DFT results

Q: What does GGA-PBEsol give for PdNiGeSi (space group No. 31) (-1% biaxial strain in the (001) plane)?
A: The average volume per atom is 13.8 Å^3/atom.

Q: What does PBEsol+D3 give for NaNO2 (space group Imm2) (-1% uniaxial strain along [010])?
A: The strain energy Es is 0.235 meV/atom and the stress along the uniaxial loading direction (positive for tension) is -0.530 GPa.

Task: estimate the GGA-PBE result for TiMoCoAu (space group No. 99).
Answer: DOS within ~0.2 eV of EF 1.019 states/eV per atom and average vF 2.637 10⁵ m/s

Task: estimate the rev-vdW-DF2 result for MoSeTe (space group No. 187) (+2.4% biaxial strain in the (0001) plane).
Answer: calculated Eg 0.25 eV

Q: What does r²SCAN give for HfNb2TiO8 (space group Pm) (+2.4% uniaxial strain along [100], other dimensions held)?
A: The calculated Eg is 0.00 eV.

Q: What does GGA-PBEsol give for L12 NiPt3?
A: The average volume per atom is 14.0 Å^3/atom.

Task: estimate the MACE-MPA-0 (machine-learned potential) result for ordered AlP0.5Sb0.5 (space group No. 160) (at 2 GPa) (remark: without LO-TO splitting).
Answer: highest-frequency Γ mode without LO–TO splitting 425 cm⁻¹

Q: What does HSEsol give for Cs6AuCuO2 (space group No. 187) (+1% biaxial strain in the (0001) plane)?
A: The calculated lowest direct band-gap energy E_dir is 2.423 eV.

Task: estimate the WC result for MnFe2Al (space group No. 139) (-1% biaxial strain in the (100) plane) (remark: doubtful).
Answer: magnetization M 0.34 Bohr magnetons per atom
Experiment gives unstrained MnFe2Al (L2_1, Fm-3m) a saturation moment per atom of 0.395 μB.

Task: estimate the LDA result for In5N2As3 (space group No. 160) (+0.8% uniaxial strain along [0001]).
Answer: DOS within ~0.2 eV of EF 0.156 states/eV per atom

Q: What does GGA-PBE give for Mg3SeTe2 (space group No. 156)?
A: The average electron effective mass is 0.19 m_0.

Q: What does GGA-PBEsol give for Tl2FeGeTe4 (space group No. 121)?
A: The average volume per atom is 29.0 Å^3/atom.

Task: estimate the MACE-MPA-0 (machine-learned potential) result for RbInSe (space group No. 63).
Answer: average volume per atom 33.1 Å^3/atom

Q: What does GGA-PBEsol give for YCrO3 (space group Pnma) (+1.2% shear strain between [100] and [001]) (remark: not the ground state)?
A: The magnetization M is 0.60 Bohr magnetons per atom.

Q: What does LDA give for Mg2Sn3O8 (space group No. 12)?
A: The calculated lowest direct band-gap energy E_dir is 2.505 eV.

Task: estimate the HSEsol result for rutile SnO2 (space group No. 136) (+2% biaxial strain in the (110) plane).
Answer: calculated Eg 2.33 eV
Experimentally, unstrained SnO2 (tetragonal, P42/mnm) has a band gap of 3.6 eV.

Q: What does MACE-MPA-0 (machine-learned potential) give for ordered Cd0.5Hg0.5S0.5Se0.5 (space group No. 156) (+1.6% uniaxial strain along [0001], other dimensions held)?
A: The lowest optical-branch frequency at the BZ center (negative for an imaginary mode) is 29.63 cm⁻¹.

Q: What does PET-MAD-S 1.6 (machine-learned potential) give for Cu2SSe (space group P3m1)?
A: The Voigt–Reuss–Hill shear modulus is 18.80 GPa, the VRH-averaged elastic modulus E is 52.54 GPa, the second-order elastic constant C11 is 104.8 GPa, the second-order elastic constant C12 is 71.15 GPa, the second-order elastic constant C13 is 72.69 GPa and the second-order elastic constant C33 is 130.8 GPa.

Q: What does GGA-PBE give for MgZnSe2 (space group P3m1) (+2.25% uniaxial strain along [11-20], other dimensions held)?
A: The static relative permittivity is 9.4.

Task: estimate the GGA-PBE result for PbHgSeTe (space group No. 160).
Answer: average vF 4.907 10⁵ m/s

Task: estimate the PBE0 result for a two-dimensional (2D) nanosheet of GeBiInTe4 (-1% biaxial strain in its plane).
Answer: calculated Eg 1.34 eV

Task: estimate the GGA-PBEsol result for SrFeCO2 (space group No. 123) (-1.2% biaxial strain in the (100) plane).
Answer: DOS within ~0.2 eV of EF 0.361 states/eV per atom, spin polarization ratio near the Fermi energy -4.13 %, max. atomic spin moment ms 1.931 μ_B, strain energy Es 3.787 meV/atom and average in-plane stress (σxx + σyy)/2 (tensile > 0) -3.966 GPa

Task: estimate the MACE-MPA-0+D3(BJ) (machine-learned potential) result for ordered LaTa0.5Nb0.5O4 (space group No. 3).
Answer: compression modulus 139 GPa

Task: estimate the GGA-PBEsol result for D023 ZrAl3 (space group No. 139).
Answer: average volume per atom 17.0 Å^3/atom
In experiments on it, the volume is 17.34 Å³/atom (diffraction).

Task: estimate the MACE-MPA-0 (machine-learned potential) result for InGaSe2 (space group I222) (-1% uniaxial strain along [010]).
Answer: average volume per atom 26.6 Å^3/atom

Task: estimate the PET-OMAD-S (machine-learned potential) result for HgInGaTe4 (space group No. 82) (+0.75% biaxial strain in the (001) plane).
Answer: strain energy Es 0.294 meV/atom and average in-plane stress (σxx + σyy)/2 (tensile > 0) 0.191 GPa

Task: estimate the Stillinger-Weber (force field) result for ordered Cd0.25Zn0.75Se0.5Te0.5 (space group No. 6) (+1.2% biaxial strain in the (001) plane).
Answer: strain energy Es 2.670 meV/atom and average in-plane stress (σxx + σyy)/2 (tensile > 0) 1.308 GPa

Task: estimate the SevenNet-0 (machine-learned potential) result for KBiO3 (space group No. 167).
Answer: heat of formation -1.13 eV per atom

Task: estimate the r2SCAN+D3(BJ)-ATM result for ordered Ta0.5Nb0.5N (space group No. 187).
Answer: second-order elastic constant C13 172.7 GPa, second-order elastic constant C33 690.2 GPa, second-order elastic constant C44 224.5 GPa, Voigt-Reuss-Hill Poisson ratio ν_VRH 0.233, longitudinal wave velocity of the polycrystalline aggregate 7.444 km s⁻¹ and S-wave velocity of the polycrystalline material 4.391 km s⁻¹

Q: What does GGA-PBE give for ordered BaZr0.5Ti0.5O3 (space group No. 225)?
A: The average electron effective mass is 0.64 m_0.

Task: estimate the GW (G₀W₀@PBE) result for GeO (space group P4/nmm).
Answer: calculated lowest direct band-gap energy E_dir 2.518 eV

Q: What does GGA-PBE give for ordered Ta0.5Nb0.5Bi (space group No. 44)?
A: The average volume per atom is 23.3 Å^3/atom.